[r2SCAN+rVV10] TeSe₅ [C2]: shear modulus G = 12 GPa, Young's modulus = 31 GPa
[r²SCAN] Sc₃Fe₇B₂ [R-3m], (01-15) surface plane: work function Φ = 3.71 eV
[HSE06] LaCoO3 [C2/c]: formation enthalpy = -2.46 eV atom⁻¹; vs experimental value: LaCoO3 (R-3c): formation enthalpy = -1232 kJ/mol (powder, 298.15 K, acid solution calorimetry)
[r2SCAN+rVV10] Ba₅As₂O₂ [Ima2]: ρ = 5.05 g/cm³, energy above the convex hull of competing phases = 21 meV atom⁻¹, E_coh per atom = 4.56 eV atom⁻¹
[r²SCAN] SrCa5O6 [C2/m]: cell volume per atom = 14.3 Å^3/atom
[r²SCAN] ZrFe₃Co₃Ga₆ [P-1]: cell volume per atom = 13.6 Å^3/atom
[r2SCAN+rVV10] AgCuS [Cmcm]: shear modulus G = 17 GPa, Young's modulus = 47 GPa
[r2SCAN+rVV10] TiSn₂O₄ [Pbam], nonmagnetic calculation: formation enthalpy = -2.26 eV atom⁻¹